First-principles data

Q: What does rigid-ion Morse (force field) give for cubic SrTiO3 [Pm-3m] (+1% uniaxial strain along [111])?
A: The V/N is 12.1 Å3/atom.
In experiments on unstrained SrTiO3 (Pm-3m), the volume is 11.85 Å³/atom (diffraction).